{"formula": "monoclinic PtSSe", "sg": "No. 11", "case": "two-dimensional structure, layer count 1", "xc": "PBE", "EA [eV]": 4.2}
{"formula": "orthorhombic In3AsSbP", "sg": "No. 36", "xc": "r²SCAN", "calculated energy band gap [eV]": 0.0}
{"formula": "cubic Cu2O", "sg": "No. 224", "case": "(111) face, slab thickness = 9.8 Å", "xc": "PBEsol", "EA [eV]": 4.3, "measured": "Cu2O (cuprite, Pn-3m): electron affinity 3.2 eV"}
{"formula": "eta-MgZn2", "xc": "PBE", "DOS near EF (about ±0.4 eV) [states/eV per atom]": 0.232}
{"formula": "orthorhombic PdNiB", "sg": "No. 31", "case": "(100) face, slab thickness = 7.7 Å", "xc": "SevenNet-0 (machine-learned potential)", "γ_surf [J m-2]": 1.8}
{"formula": "rhombohedral InBP2", "sg": "No. 160", "xc": "PET-MAD-S 1.6 (machine-learned potential)", "V/N [A^3/atom]": 18}
{"formula": "rhombohedral WSTe", "sg": "No. 160", "case": "two-dimensional structure, number of layers: 2", "xc": "LDA", "remark": "doubtful", "EA [eV]": 3.2}
{"formula": "hexagonal InGa2P3", "sg": "No. 186", "case": "(10-10) face, slab thickness = 6.8 Å", "xc": "HSE06@PBE", "calculated smallest valence-to-conduction band gap at the same k-point [eV]": 1.976}